Simulation summary

In the lab, ReB2 (P63/mmc) shows a bulk modulus of 317 GPa (polycrystal, 300 K, resonant ultrasound spectroscopy). hexagonal ReB2 [#194] was studied in r²SCAN, where its B0 equals 354 GPa.
Within r²SCAN, hexagonal Cu3Co2La [#191] is found to have a B0 of 114 GPa.